DFT results

formula, symmetry, system, functional, remark, result, experimental value
Zn₈SeTe₇, P-4m2, -, DFT-r2SCAN, -, lowest optical phonon at the zone centre (negative if imaginary) 50.70 cm⁻¹; mean lattice thermal conductivity at 300 K 11.95 W/(m K); lattice thermal conductivity across the c axis at 300 K 11.91 W/(m K); lattice thermal conductivity along the c axis at 300 K 12.03 W/(m K); mean lattice thermal conductivity at 300 K with a single isotope of each element 12.32 W/(m K), -
In₇AlAs₈, F-43m, -, SCAN, doubtful: it includes the strain energy of another functional's geometry, formation energy -0.36 eV per atom, -
InGaSbAs, Pmc2₁, -, DFT-PBEsol, -, volume 28.3 Å³ per atom, -
Bi₄P₂S₃, P-3m1, -, r²SCAN+rVV10, -, mean electron effective mass 0.15 electron masses, -
MoAs₂, C2/m, at 20 GPa, PET-OMAD-S (machine-learned potential), -, volume 14.8 Å³ per atom, MoAs2 (C2) at ambient pressure: volume = 16.77 Å³/atom (diffraction)
BaTe, Pm-3m, at 3 GPa, PET-MAD-S 1.6 (machine-learned potential), -, volume 35.1 Å³ per atom, BaTe (Fm-3m) at ambient pressure: volume = 42.62 Å³/atom (diffraction)
VPb2Br6, C2/m, -, DFT (LDA), -, formation energy -1.15 eV per atom, -
La₂Cu₂GeZn, P-6m2, -, DFT-PBEsol, -, calculated band gap 0.00 eV, -
Ba₂SrSiO₅, I4/mcm, -, DFT (LDA), doubtful: it includes the strain energy of another functional's geometry, formation energy -3.29 eV per atom, -
AgBiOSe, P4/nmm, -1.5% biaxial strain in the (110) plane, DFT-PBEsol, -, "energy relative to the unstrained cell 4.127 meV/atom; mean in-plane stress, positive in tension -2.446 GPa", -
Ga₃AlAs₄, Amm2, -, DFT-HSE06, -, volume 22.9 Å³ per atom, -
NaIF, I4/mmm, -, DFT-r2SCAN, without LO-TO splitting, highest zone-center phonon frequency 339 cm⁻¹, -
In₂AlGaB₂N₆, P1, -, DFT-r2SCAN, -, longest distance from Al to its first shell of neighbours 1.964 Å, -
GeSi₄C, Cm, -, DFT-PBEsol, -, volume 16.6 Å³ per atom, -
NbSiC, P4/nmm, -, DFT-HSE06, -, calculated band gap 0.00 eV, -
CoBiS₄, C2/m, -, vdW-DF2, -, shear modulus (Hill average) 13.23 GPa; Young's modulus (Hill average) 35.54 GPa; Poisson's ratio (Hill average) 0.343, -
TiReS₃Se, P3m1, -, HSE06+D3(BJ), -, volume 17.6 Å³ per atom, -
AgCuF₆, R-3, -, SevenNet-0 (machine-learned potential), -, volume 14.8 Å³ per atom, -
Al₂S₃, Cc, -, BEEF-vdW, -, calculated band gap 3.01 eV, Al2S3 (P61): band gap = 4.1 eV
Rb2NaScCl6, Fm-3m, -, evGW0@r²SCAN, -, onset of strong absorption (10 per μm) 8.398 eV; reflectance at 589 nm 4.931 %; refractive index at 589 nm 1.571; extinction coefficient at 589 nm 0.000; refractive index at 193 nm 1.716; extinction coefficient at 193 nm 0.000, -
Hf₃Rh₂Cu, P4/mmm, on the lattice of Hf3Co2Cu, DFT-HSE06, -, lowest optical phonon at the zone centre (negative if imaginary) 63.84 cm⁻¹, -
LaZnAuAg, R3m, -, DFT-HSE06, -, density of states within about 0.2 eV of the Fermi level 0.649 states/eV per atom; mean Fermi velocity 5.425 10⁵ m/s, -
CaMgO2, P4/nmm, -, DFT-HSE06, -, calculated smallest direct gap 4.622 eV, -
In₃AlS₆, Cm, +1.2% shear strain between [100] and [010], rVV10, "doubtful: the cells may differ in a second way, such as a distortion that only some of them made, so their differences needn't come from the stated change", energy relative to the unstrained cell -0.877 meV/atom; shear stress 0.038 GPa, -
MnAlIn, Imma, -, DFT-HSE06, not the ground state, formation energy 0.09 eV per atom, -
Ta₂NbRu, P4/mmm, -, SCAN, -, density of states within about 0.2 eV of the Fermi level 0.469 states/eV per atom; mean Fermi velocity 5.995 10⁵ m/s, -
Cu2Ga2TeS3, C2, -, PET-MAD-S 1.6 (machine-learned potential), -, formation energy -0.61 eV per atom, -
Cu₃AsSe₄, P-43m, at 0.5 GPa, DFT-HSE06, -, lowest optical phonon at the zone centre (negative if imaginary) 55.43 cm⁻¹, -
wurtzite CdS, P6₃mc, "+3% uniaxial strain along [0001], other dimensions held", r²SCAN+D3(BJ), -, "energy relative to the unstrained cell 6.376 meV/atom; uniaxial stress, positive in tension 2.808 GPa", -
Ag₃Y₆Al₂In, Immm, on the lattice of Mg3Y6Al2In, PET-OMat-S (machine-learned potential), without LO-TO splitting, highest zone-center phonon frequency 218 cm⁻¹, -
fcc Ir, Fm-3m, -1.5% uniaxial strain along [111], r²SCAN+D3(BJ), -, "density of states within about 0.2 eV of the Fermi level 0.865 states/eV per atom; mean Fermi velocity 8.266 10⁵ m/s; Drude plasma energy (mean over directions) 10.96 eV; Drude plasma energy (in the basal plane) 10.96 eV; Drude plasma energy (along c) 10.95 eV; resistivity times mean free path, ρλ (mean over directions) 3.699 10⁻¹⁶ Ω m²", "Ir (Fm-3m): product of resistivity and mean free path = 3.8 10⁻¹⁶ Ω m² (film, 295 K, by Fuchs' model, Fuchs-Sondheimer fit of resistivity against thickness)"
ZrPtIn, F-43m, -, DFT-PBEsol, -, calculated band gap 0.00 eV, -